DFT results

With PBE+D3(BJ), we obtain for a nanosheet of S1 Sb2 Te2 (R3m, No. 160) (3 monolayers) (remark: doubtful) a work function of 3.88 eV. In the lab, S1 Sb2 Te2 (R-3m) shows a work function of 5 eV (single crystal, (0001) face, two-photon photoemission).
Calculations on the (110) facet of Fe1 Ga2 Pt1 (P4/mmm, No. 123) (10.5 Å slab) with DFT-LDA (remark: doubtful) yield a work function of 5.18 eV.